Co7Nb2(001) slab (C2/m, no. 12), 17.5 Å thin film by DFT-PBEsol -> WF 4.99 eV
PtBiSb (P213), (001) surface, 9.9 Å film by GAM -> WF 4.21 eV
Pd6CuAl2 (Fmmm), (100) surface, 8.0 Å film by DFT-r2SCAN -> nearest-neighbor distance averaged over all atoms 2.514 Å, separation of the film's two opposite outermost atomic planes 6.138 Å, smallest interatomic separation 2.478 Å
Hg3Cd4S6Se (Cm, no. 8) by PET-OMat-S (machine-learned potential) -> Hill-averaged shear modulus G_H 16.60 GPa, Hill-averaged Young's modulus 44.84 GPa, Poisson's ratio ν_H in the Hill approximation 0.350
MnTl2SiSe4(100) slab (I-42m, no. 121), 11.9 Å thin film by HISS (remark: not the ground state) -> electron affinity 5.06 eV
Hg2CdSeTe2(100) slab (Imm2, no. 44), 6.8 Å thin film by DFT-PBEsol -> γ_surf 0.24 J/m²
Zn3Cd2S2Se3 (Cm, no. 8) by DFT-HSE06 -> calculated largest energy gap near the Fermi level 1.764 eV, calculated energy separation between the highest filled and lowest empty states 1.764 eV
TiSiO4(001) slab (P21/c, no. 14), 9.5 Å thin film by LDA+U (remark: doubtful: it includes the strain energy of another functional's geometry) -> γ_surf 1.75 J/m²
Zr2SSe2Te (Cm, no. 8), two-dimensional crystal, 1 ML by HSE06+D3(BJ) (remark: doubtful: this k-mesh is coarse for a metal) -> electron affinity 5.01 eV
Cs6OTe2 (P-3, no. 147), Sb_Te defect, substitution level 1/6 by DD-RSH-CAM (remark: doubtful) -> calculated largest energy gap near the Fermi level 1.633 eV, net spin magnetization integrated over the cell 1 μ_B
Bi4Ca4O8IBr3 (Cm, no. 8) by DFT-r2SCAN (remark: doubtful: it includes the strain energy of another functional's geometry) -> enthalpy of formation -2.11 eV/atom
CuSe2(10-10) slab (P63/mmc, no. 194), 9.8 Å thin film by DFT-HSE06 -> calculated band gap E_g 0.00 eV [measured: bulk CuSe2 (Pa-3): band gap 0 eV (a metal, no gap)]